AuBiAs (P213) / PET-OMAD-S (machine-learned potential) / modulus of rigidity (Hill average): 22.08 GPa / E_VRH: 60.88 GPa / elastic tensor component C11: 118.3 GPa / elastic tensor component C12: 66.08 GPa / elastic tensor component C44: 19.75 GPa / Poisson's ratio (Hill): 0.379
GeSiV₂ (Pmc2₁, no. 26) / PET-OMat-S (machine-learned potential) / modulus of rigidity (Hill average): 78.44 GPa / E_VRH: 202.0 GPa / Poisson's ratio (Hill): 0.287 / speed of sound (longitudinal, polycrystalline): 6.598 km s⁻¹ / transverse acoustic velocity vT in polycrystalline form: 3.604 km s⁻¹ / Debye temperature (elastic): 497.3 K
Br₄KLa (P4/mmm, no. 123) / LDA+SOC / modulus of rigidity (Hill average): 12.84 GPa / E_VRH: 33.76 GPa / elastic tensor component C11: 57.21 GPa / elastic tensor component C12: 35.35 GPa / elastic tensor component C13: 14.91 GPa
GeMn₃ (Pm-3n, no. 223) / MACE-MPA-0 (machine-learned potential) / modulus of rigidity (Hill average): 59.86 GPa / E_VRH: 153.8 GPa / elastic tensor component C11: 248.5 GPa / elastic tensor component C12: 54.61 GPa / elastic tensor component C44: 42.89 GPa / Poisson's ratio (Hill): 0.285
AlCr₂N (P6₃/mmc, no. 194) / PET-OMat-S (machine-learned potential) / modulus of rigidity (Hill average): 66.47 GPa / E_VRH: 167.8 GPa / elastic tensor component C11: 191.8 GPa / elastic tensor component C12: 20.62 GPa / elastic tensor component C13: 150.4 GPa / elastic tensor component C33: 299.3 GPa
Fe₄GaIr₂Sn (P-4m2, no. 115) / PET-OMat-S (machine-learned potential) / modulus of rigidity (Hill average): 54.99 GPa / E_VRH: 149.5 GPa / elastic tensor component C11: 281.1 GPa / elastic tensor component C12: 83.76 GPa / elastic tensor component C13: 165.4 GPa / elastic tensor component C33: 207.2 GPa
Al₄Mn₃PdY₂ (P-4m2, no. 115) / PET-OMat-S (machine-learned potential) (remark: doubtful: it relaxed to a cell whose proportions differ from the given one's by over 8%) / modulus of rigidity (Hill average): 29.05 GPa / E_VRH: 75.68 GPa / elastic tensor component C11: 77.84 GPa / elastic tensor component C12: 52.37 GPa / elastic tensor component C13: 54.74 GPa / elastic tensor component C33: 101.9 GPa
Mo₃Nb₂Ta₄ (P-3m1, no. 164) / SevenNet-0 (machine-learned potential) / modulus of rigidity (Hill average): 27.05 GPa / E_VRH: 77.90 GPa / elastic tensor component C11: 248.0 GPa / elastic tensor component C12: 196.2 GPa / elastic tensor component C13: 199.7 GPa / elastic tensor component C33: 262.2 GPa
cubic NaTaO3 (Pm-3m) / DFT (r2SCAN) / modulus of rigidity (Hill average): 121.7 GPa / E_VRH: 306.8 GPa / elastic tensor component C11: 483.0 GPa / elastic tensor component C12: 78.17 GPa / elastic tensor component C44: 85.50 GPa
As₅Ga₇Sb₂ (R3m, no. 160) / PET-OMAD-S+D3(BJ) (machine-learned potential) / modulus of rigidity (Hill average): 33.94 GPa / E_VRH: 86.46 GPa / elastic tensor component C11: 114.2 GPa / elastic tensor component C12: 40.12 GPa / elastic tensor component C13: 34.04 GPa / elastic tensor component C33: 128.4 GPa
bismuth oxyfluoride (BiOF) (R-3m, no. 166) / MACE-MPA-0 (machine-learned potential) / modulus of rigidity (Hill average): 28.34 GPa / E_VRH: 71.99 GPa / elastic tensor component C11: 122.1 GPa / elastic tensor component C12: 49.78 GPa / elastic tensor component C13: 32.19 GPa / elastic tensor component C33: 51.04 GPa
AgAuZr₂ (Pmma, no. 51) / PET-OMAD-S (machine-learned potential) / modulus of rigidity (Hill average): 51.39 GPa / E_VRH: 135.1 GPa / Poisson's ratio (Hill): 0.315 / speed of sound (longitudinal, polycrystalline): 4.260 km s⁻¹ / transverse acoustic velocity vT in polycrystalline form: 2.215 km s⁻¹ / Debye temperature (elastic): 275.1 K
CoMnZn₄ (Immm, no. 71), fixed MnRuZn₄ cell / MACE-MPA-0 (machine-learned potential) / modulus of rigidity (Hill average): 45.51 GPa / E_VRH: 116.5 GPa / Poisson's ratio (Hill): 0.280 / speed of sound (longitudinal, polycrystalline): 4.485 km s⁻¹ / transverse acoustic velocity vT in polycrystalline form: 2.479 km s⁻¹ / Debye temperature (elastic): 340.9 K
Co₃Ni₄Pt (P2/m, no. 10) / PET-OMat-S (machine-learned potential) / modulus of rigidity (Hill average): 94.91 GPa / E_VRH: 243.4 GPa / Poisson's ratio (Hill): 0.282 / speed of sound (longitudinal, polycrystalline): 5.343 km s⁻¹ / transverse acoustic velocity vT in polycrystalline form: 2.942 km s⁻¹ / Debye temperature (elastic): 432.7 K
PbMg2Se3 (P21/m) / PET-OMat-S (machine-learned potential) / modulus of rigidity (Hill average): 29.41 GPa / E_VRH: 74.62 GPa / Poisson's ratio (Hill): 0.269 / speed of sound (longitudinal, polycrystalline): 4.039 km s⁻¹ / transverse acoustic velocity vT in polycrystalline form: 2.271 km s⁻¹ / Debye temperature (elastic): 261.1 K
InPSeZn (R3m, no. 160) / MACE-MPA-0+D3(BJ) (machine-learned potential) / modulus of rigidity (Hill average): 25.07 GPa / E_VRH: 66.93 GPa / elastic tensor component C11: 106.8 GPa / elastic tensor component C12: 50.36 GPa / elastic tensor component C13: 42.42 GPa / elastic tensor component C33: 123.6 GPa
Cu₄PbS₄Se₂Sn (Cm, no. 8) / PET-MAD-S 1.6 (machine-learned potential) / modulus of rigidity (Hill average): 18.99 GPa / E_VRH: 51.83 GPa / Poisson's ratio (Hill): 0.365 / speed of sound (longitudinal, polycrystalline): 4.006 km s⁻¹ / transverse acoustic velocity vT in polycrystalline form: 1.848 km s⁻¹ / Debye temperature (elastic): 222.7 K
Au₂CdLaZn₂ (P-3m1, no. 164) / SevenNet-l3i5 (machine-learned potential) / modulus of rigidity (Hill average): 9.70 GPa / E_VRH: 27.90 GPa / Poisson's ratio (Hill): 0.438 / speed of sound (longitudinal, polycrystalline): 2.948 km s⁻¹ / transverse acoustic velocity vT in polycrystalline form: 0.979 km s⁻¹ / Debye temperature (elastic): 119.8 K
LaNSi₂Zn₂ (P4/mmm, no. 123) / MACE-MPA-0 (machine-learned potential) / modulus of rigidity (Hill average): 38.53 GPa / E_VRH: 103.6 GPa / elastic tensor component C11: 141.4 GPa / elastic tensor component C12: 105.5 GPa / elastic tensor component C13: 85.21 GPa / elastic tensor component C33: 161.3 GPa
face-centered cubic zirconium / PET-MAD-S 1.6 (machine-learned potential) / modulus of rigidity (Hill average): 16.62 GPa / E_VRH: 46.33 GPa / Poisson's ratio (Hill): 0.394 / speed of sound (longitudinal, polycrystalline): 3.848 km s⁻¹ / transverse acoustic velocity vT in polycrystalline form: 1.609 km s⁻¹ / Debye temperature (elastic): 188.9 K [experiment: Zr (P63/mmc): shear modulus 36 GPa (polycrystal, 298 K, arc-melted sponge Zr, dynamic), Poisson's ratio 0.323 (298 K, ultrasonic sound velocities), transverse speed of sound 2.3 km/s; Zr (hcp, P63/mmc): Young's modulus 94.5 GPa (average); Zr (hexagonal, P63/mmc): longitudinal speed of sound 4650 m/s (298 K); Zr (phase not stated): Debye temperature 291 K (mostly from low-temperature calorimetry)]
Co2Ag3Al3 (P4/mmm) / PET-OMat-S (machine-learned potential) / modulus of rigidity (Hill average): 36.36 GPa / E_VRH: 98.58 GPa / Poisson's ratio (Hill): 0.356 / speed of sound (longitudinal, polycrystalline): 4.676 km s⁻¹ / transverse acoustic velocity vT in polycrystalline form: 2.213 km s⁻¹ / Debye temperature (elastic): 303.3 K
selenium dioxide (SeO₂) (P1, no. 1) / optB88-vdW / modulus of rigidity (Hill average): 10.68 GPa / E_VRH: 28.12 GPa / Poisson's ratio (Hill): 0.317
anatase-type tin dioxide / rigid-ion Morse (force field) / modulus of rigidity (Hill average): 67.05 GPa / E_VRH: 177.5 GPa / ΔE relative to Pbca: 38.53 meV/atom / Poisson's ratio (Hill): 0.324 / speed of sound (longitudinal, polycrystalline): 6.389 km s⁻¹ / transverse acoustic velocity vT in polycrystalline form: 3.260 km s⁻¹ [experiment: SnO2 (P42/mnm): shear modulus 101.8 GPa (single crystal, average of measured elastic constants), Young's modulus 236 GPa (298 K), Poisson's ratio 0.29 (single crystal, Voigt-Reuss-Hill average of ultrasonic elastic constants), transverse speed of sound 3.809 km/s (single crystal, Voigt-Reuss-Hill average of ultrasonic elastic constants); SnO2 (rutile, P42/mnm): longitudinal speed of sound 7.14 km/s (polycrystal)]
Hg₂Mg₂SSe₃ (R3m, no. 160) / DFT (PBEsol) / modulus of rigidity (Hill average): 14.79 GPa / E_VRH: 40.48 GPa / elastic tensor component C11: 77.22 GPa / elastic tensor component C12: 42.44 GPa / elastic tensor component C13: 35.65 GPa / elastic tensor component C33: 78.08 GPa
InRu₄Ti (F-43m, no. 216) / PET-OMat-S (machine-learned potential) / modulus of rigidity (Hill average): 44.03 GPa / E_VRH: 123.4 GPa / elastic tensor component C11: 240.9 GPa / elastic tensor component C12: 193.1 GPa / elastic tensor component C44: 66.16 GPa / Poisson's ratio (Hill): 0.402
BiCa₂O₆Pb (R3, no. 146) / MACE-MPA-0 (machine-learned potential) / modulus of rigidity (Hill average): 44.82 GPa / E_VRH: 117.5 GPa / elastic tensor component C11: 180.4 GPa / elastic tensor component C12: 91.45 GPa / elastic tensor component C13: 68.63 GPa / elastic tensor component C33: 130.8 GPa
Fe₄Ni₂PdPt (Cmmm, no. 65) / MACE-MPA-0 (machine-learned potential) / modulus of rigidity (Hill average): 72.32 GPa / E_VRH: 190.6 GPa / Poisson's ratio (Hill): 0.318 / speed of sound (longitudinal, polycrystalline): 5.104 km s⁻¹ / transverse acoustic velocity vT in polycrystalline form: 2.639 km s⁻¹ / Debye temperature (elastic): 375.6 K
BiCrNi₆ (P4/mmm, no. 123) / MACE-MPA-0 (machine-learned potential) / modulus of rigidity (Hill average): 67.27 GPa / E_VRH: 177.8 GPa / elastic tensor component C11: 269.8 GPa / elastic tensor component C12: 127.2 GPa / elastic tensor component C13: 124.5 GPa / elastic tensor component C33: 215.3 GPa
Fe₃HfTa₂ (P4/mmm, no. 123) / MACE-MPA-0 (machine-learned potential) / modulus of rigidity (Hill average): 74.84 GPa / E_VRH: 196.6 GPa / elastic tensor component C11: 284.9 GPa / elastic tensor component C12: 124.5 GPa / elastic tensor component C13: 125.0 GPa / elastic tensor component C33: 264.5 GPa
BaGe₂Se₄Sr (P2/m, no. 10) / DFT (r2SCAN) / modulus of rigidity (Hill average): 28.99 GPa / E_VRH: 72.75 GPa / Poisson's ratio (Hill): 0.255 / speed of sound (longitudinal, polycrystalline): 4.171 km s⁻¹ / transverse acoustic velocity vT in polycrystalline form: 2.392 km s⁻¹
cadmium metasilicate (CdSiO₃) (R-3, no. 148) / PET-OMat-S (machine-learned potential) / modulus of rigidity (Hill average): 60.32 GPa / E_VRH: 161.1 GPa / elastic tensor component C11: 332.7 GPa / elastic tensor component C12: 130.6 GPa / elastic tensor component C13: 83.91 GPa / elastic tensor component C33: 237.0 GPa
As₅GaIn₅N (Cm, no. 8) / PET-OMat-S (machine-learned potential) / modulus of rigidity (Hill average): 26.57 GPa / E_VRH: 68.36 GPa / Poisson's ratio (Hill): 0.286 / calculated Vickers hardness (empirical relation): 4.012 GPa / speed of sound (longitudinal, polycrystalline): 4.022 km s⁻¹ / transverse acoustic velocity vT in polycrystalline form: 2.200 km s⁻¹